First-principles data

## SnGe3 [P-3m1], +1.5% biaxial strain in the (0001) plane
GFN1-xTB (tight binding) results
remark: without LO-TO splitting
highest zone-center phonon frequency: 234 cm⁻¹

## ZrTaC2 [R-3m]
r2SCAN results
remark: without LO-TO splitting
highest zone-center phonon frequency: 697 cm⁻¹

## IrCu [Pm-3m]
PET-OMat-S (machine-learned potential) results
remark: without LO-TO splitting
highest zone-center phonon frequency: 231 cm⁻¹

## rutile tin dioxide [P42/mnm]
r2SCAN results
remark: without LO-TO splitting
highest zone-center phonon frequency: 765 cm⁻¹
lab value: highest zone-centre phonon = 776 cm⁻¹ (rutile, single crystal, B2g, Raman)

## Zn6Te5Se [P31m]
Stillinger-Weber (force field) results
remark: without LO-TO splitting
highest zone-center phonon frequency: 305 cm⁻¹

## In2Al2AsSb3 [Pmm2]
PET-OMAD-S (machine-learned potential) results
remark: without LO-TO splitting
highest zone-center phonon frequency: 322 cm⁻¹

## MgBi [P-6m2], +2% biaxial strain in the (0001) plane, other dimensions held
LDA results
remark: without LO-TO splitting
highest zone-center phonon frequency: 192 cm⁻¹

## LuGaPAs [Pmm2], -0.8% biaxial strain in the (010) plane
PBEsol results
remark: without LO-TO splitting
highest zone-center phonon frequency: 315 cm⁻¹

## BaAg2Se2 [I4/mmm], -2% biaxial strain in the (001) plane
SevenNet-0 (machine-learned potential) results
remark: without LO-TO splitting
highest zone-center phonon frequency: 153 cm⁻¹

## strontium plumbate (SrPbO3) [Pm-3m]
PBE results
remark: without LO-TO splitting
highest zone-center phonon frequency: 583 cm⁻¹

## gallium phosphate (GaPO4) [I-4]
r2SCAN results
remark: without LO-TO splitting
highest zone-center phonon frequency: 1063 cm⁻¹

## HfGe [P-3m1]
LDA results
remark: without LO-TO splitting
highest zone-center phonon frequency: 252 cm⁻¹

## Sc3InGa2N6 [C2]
PET-MAD-S 1.6 (machine-learned potential) results
remark: without LO-TO splitting
highest zone-center phonon frequency: 658 cm⁻¹

## wurtzite ZnS [P63mc], -1% biaxial strain in the (0001) plane
PBE results
remark: without LO-TO splitting
highest zone-center phonon frequency: 325 cm⁻¹
lab value: unstrained ZnS (F-43m): highest zone-centre phonon = 276.9 cm⁻¹ (inelastic neutron scattering at room temperature)

## CdHgZnS3 [P3m1], -3.6% biaxial strain in the (0001) plane
SevenNet-0 (machine-learned potential) results
remark: without LO-TO splitting
highest zone-center phonon frequency: 311 cm⁻¹

## IrCo2Ni [P4/mmm], at 8 GPa
MACE-MPA-0 (machine-learned potential) results
remark: without LO-TO splitting
highest zone-center phonon frequency: 247 cm⁻¹